{"formula": "Al4SeS3", "sg": "Cm", "xc": "DFT-LDA", "remark": "doubtful", "electron effective mass [electron masses]": 0.41}
{"formula": "InGa2Te2Se", "sg": "Cm", "case": "-1.5% biaxial strain in the (001) plane", "xc": "TASK", "calculated smallest direct gap [eV]": 2.115}
{"formula": "SrN3F", "sg": "P21/m", "xc": "DFT (PBEsol)", "formation energy [eV per atom]": -1.34}
{"formula": "AuPt2Hf", "sg": "I4/mmm", "xc": "HISS+SOC", "density of states within about 0.2 eV of the Fermi level [states/eV per atom]": 0.238, "mean Fermi velocity [10⁵ m/s]": 8.263}
{"formula": "Ga2MgTe4", "sg": "P-42m", "xc": "DFT (PBEsol)", "remark": "without LO-TO splitting", "highest zone-center phonon [cm⁻¹]": 272}
{"formula": "Ti2CSi", "sg": "Pmc21", "xc": "r2SCAN meta-GGA", "lattice constant a [Å]": 3.179, "lattice constant b [Å]": 4.707, "lattice constant c [Å]": 6.317, "density [g/cm³]": 4.773, "mean distance to the nearest neighbour [Å]": 2.199}
{"formula": "SrAgSi3", "sg": "I4mm", "xc": "PBEsol+D3(BJ)", "volume [Å³ per atom]": 18.5}
{"formula": "CaHfN2", "sg": "P4/nmm", "xc": "r2SCAN meta-GGA", "calculated band gap [eV]": 2.22}
{"formula": "PdSiS3", "sg": "C2/m", "case": "-2.25% strain applied along the [010] axis", "xc": "HSE06 hybrid DFT", "calculated band gap [eV]": 2.30}
{"formula": "In4AuNiCa2", "sg": "Amm2", "xc": "DFT (PBEsol)", "volume [Å³ per atom]": 22.0}
{"formula": "BiCoZr", "sg": "F-43m", "case": "-2% strain applied along the [110] axis", "xc": "r2SCAN meta-GGA", "lowest optical phonon at the zone centre (negative if imaginary) [cm⁻¹]": 175.0, "mean lattice thermal conductivity at 300 K [W/(m K)]": 18.02, "mean lattice thermal conductivity at 300 K with a single isotope of each element [W/(m K)]": 18.41, "expt.": "unstrained BiCoZr (F-43m): thermal conductivity 16.2 W/(m K) (polycrystal, 98.1% dense, 295 K, less the electrons' part, laser flash)"}
{"formula": "WBiBaNaO6", "sg": "F-43m", "xc": "WC", "remark": "doubtful: it includes the strain energy of another functional's geometry", "formation energy [eV per atom]": -2.13}
{"formula": "Sr4PbTeSe4", "sg": "I4/m", "xc": "SevenNet-l3i5 (machine-learned potential)", "bulk modulus [GPa]": 37}
{"formula": "HfSc2Te4", "sg": "Cmmm", "case": "-1% (001) biaxial strain", "xc": "r2SCAN meta-GGA", "density of states within about 0.2 eV of the Fermi level [states/eV per atom]": 0.584, "energy relative to the unstrained cell [meV/atom]": 1.982, "mean in-plane stress, positive in tension [GPa]": -1.147}
{"formula": "Mn2As", "sg": "P4/nmm", "case": "lattice fixed to that of Mn2Sb", "xc": "MS-B86bl", "magnetic moment [μB per atom]": 2.59}
{"formula": "PbSn3Cs4Sb4", "sg": "P3m1", "xc": "DFT (PBEsol)", "formation energy [eV per atom]": -0.34}
{"formula": "MoZrS2SeTe", "sg": "P1", "xc": "MS0", "remark": "doubtful: it includes the strain energy of another functional's geometry", "energy of mixing from Mo2S2SeTe and Zr2S2SeTe in the Cm structure [meV/atom]": 92.67}
{"formula": "CrMoNi8", "sg": "P4/m", "xc": "PET-OMat-S (machine-learned potential)", "volume [Å³ per atom]": 11.2}
{"formula": "MgZn3S4", "sg": "R3m", "xc": "PET-MAD-S 1.6 (machine-learned potential)", "lowest optical phonon at the zone centre (negative if imaginary) [cm⁻¹]": 53.78}
{"formula": "CaSrSb4", "sg": "P-1", "case": "-0.5% (001) biaxial strain", "xc": "r²SCAN+rVV10", "calculated band gap [eV]": 0.00}
{"formula": "AlGaAsSb", "sg": "Pmm2", "case": "-1.6% (001) biaxial strain", "xc": "rSCAN", "energy relative to the unstrained cell [meV/atom]": 4.624, "mean in-plane stress, positive in tension [GPa]": -1.751}
{"formula": "SiSeS", "sg": "I212121", "xc": "PBEsol+D3(BJ)", "formation energy [eV per atom]": -0.56}
{"formula": "La2SH4", "sg": "R-3m", "xc": "r2SCAN meta-GGA", "remark": "without LO-TO splitting", "highest zone-center phonon [cm⁻¹]": 1108}
{"formula": "cotunnite (PbCl2)", "case": "pressurized to 2 GPa", "xc": "r2SCAN meta-GGA", "bulk modulus [GPa]": 42, "expt.": "PbCl2 (Pnma) at ambient pressure: bulk modulus 34 GPa"}
{"formula": "Pd4Pt", "sg": "Fmmm", "xc": "PET-OMat-S (machine-learned potential)", "highest zone-centre vibration of the computed cell [cm⁻¹]": 205.8}
{"formula": "Cu3C", "sg": "R-3c", "xc": "r2SCAN meta-GGA", "volume [Å³ per atom]": 11.1}
{"formula": "MgCdCl2", "sg": "C2/m", "xc": "HSE06 hybrid DFT", "volume [Å³ per atom]": 30.3}
{"formula": "CoZn3N", "sg": "P4/mmm", "case": "-1% strain applied along the [001] axis", "xc": "SevenNet-0 (machine-learned potential)", "volume [Å³ per atom]": 12.3}
{"formula": "Cu2CaSiTe4", "sg": "I-42m", "xc": "r²SCAN+D3(BJ)-ATM", "volume [Å³ per atom]": 29.0}
{"formula": "alpha-Ta2C", "sg": "P-3m1", "case": "+1.6% biaxial strain parallel to (11-20), zero out-of-plane strain", "xc": "SCAN+rVV10", "density of states within about 0.2 eV of the Fermi level [states/eV per atom]": 0.234, "energy relative to the unstrained cell [meV/atom]": 13.93, "mean in-plane stress, positive in tension [GPa]": 9.977}
{"formula": "PbLaSbO6", "sg": "P312", "case": "pressurized to 10 GPa", "xc": "LMBJ", "calculated band gap [eV]": 4.05}
{"formula": "15R-ZnS", "sg": "R3m", "case": "+1.2% uniaxial strain along [11-20]", "xc": "DFT (PBEsol)", "static dielectric constant": 8.9, "expt.": "unstrained ZnS (sphalerite, F-43m): static permittivity 8.3 (at 10^12 Hz)"}